Simulation summary

Q: What does rev-vdW-DF2 give for Mo3VS8 (molybdenum vanadium sulfide) (space group P-6m2) (pressure: 1.5 GPa)?
A: The atomic volume is 17 Å³ per atom.

Q: What does mBJ give for F6 Mo1 P1 (space group R-3)?
A: The electron band mass is 0.91 m0.

Task: estimate the BEEF-vdW result for TlHCl2 (space group P21/m) (remark: doubtful: it relaxed to a cell whose proportions differ from the given one's by over 8%).
Answer: reciprocal of the direction-averaged inverse hole effective mass 1.217 m0

Q: What does PBE0 give for Cd1 S1 Se1 Zn1 (space group P63mc)?
A: The calculated Eg^dir is 2.857 eV.
Experiment gives Cd0.5Zn0.5S0.5Se0.5 (wurtzite, P63mc) a band gap of 2.45 eV (film, 300 K, optical transmission).

Task: estimate the r2SCAN result for Au3InSb2 (gold indium antimonide) (space group Cmcm) (uniaxial [100] strain of +2%, laterally clamped).
Answer: mean distance to the closest neighbouring atom 2.836 Å, shortest In–X distance (X in the first shell) 2.901 Å and d_max from In to its first coordination shell 2.902 Å

Q: What does r2SCAN+D3(BJ) give for C1 S2 (space group Pa-3) ((001) in-plane biaxial strain of +1.6%)?
A: The E(ε) − E(0) is 0.258 meV atom⁻¹ and the mean biaxial stress (tension positive) is 0.144 GPa.

Q: What does PBEsol give for CsTlCu2Br4 (cesium thallium copper bromide) (space group I222) (using the CsTlCu2Cl4 cell parameters)?
A: The reciprocal of the direction-averaged inverse hole effective mass is 2.083 m0.

Q: What does HSE06 give for F1 H5 Rb2 Sn1 (space group I4mm)?
A: The E_onset (α = 10 μm⁻¹) is 5.556 eV, the optical reflectance for 589 nm light is 6.630 %, the refractive index at a wavelength of 589 nm is 1.694, the imaginary refractive index (589 nm) is 0.000, the refractive index at a wavelength of 193 nm is 2.155 and the imaginary refractive index (193 nm) is 0.424.

Q: What does HSE06 give for Mn1 N4 P1 Zn2 (space group Amm2)?
A: The net magnetic moment μ is 0.0 μ_B/atom.

Task: estimate the r2SCAN result for Y2Pt4ZnAl3 intermetallic (space group P-4m2).
Answer: atomic volume 18 Å³ per atom

Q: What does PBEsol give for Rb2VBr5 (rubidium vanadium bromide) (space group I4mm) (uniaxially strained by -2.4% along [001]) (remark: doubtful: the average over energy may be far from the value at the Fermi level itself, and can even change the other way)?
A: The D(E) averaged from about 0.2 eV below to about 0.2 eV above EF is 0.807 states/eV per atom.

Task: estimate the PBEsol+DMFT result for TiTaS2Te2 (space group P3m1).
Answer: maximum long-time d-shell magnetic moment in the paramagnetic phase 0.133 μ_B, largest instantaneous d-electron local moment 1.517 μ_B and mass enhancement factor 1.071

Task: estimate the HSE06 result for Ir3CuAl4 intermetallic (space group I4/mmm) (ordered, space group I4/mmm, 42% unlike pairs) (remark: doubtful: it includes the strain energy of another functional's geometry).
Answer: relative energy E_rel (reference: P4/mmm ordering) 7.190 meV atom⁻¹

Task: estimate the PBEsol result for spinel Co3Se4 (space group Fd-3m).
Answer: atomic volume 16 Å³ per atom
In the lab, Co3Se4 (C2/m) shows a volume of 16.40 Å³/atom (diffraction).

Task: estimate the LDA result for InGaCl6 (space group C2) (remark: doubtful).
Answer: electron band mass 0.45 m0

Task: estimate the PET-OMat-S (machine-learned potential) result for MnZn12 (space group Im-3).
Answer: E_form 0.0 eV/atom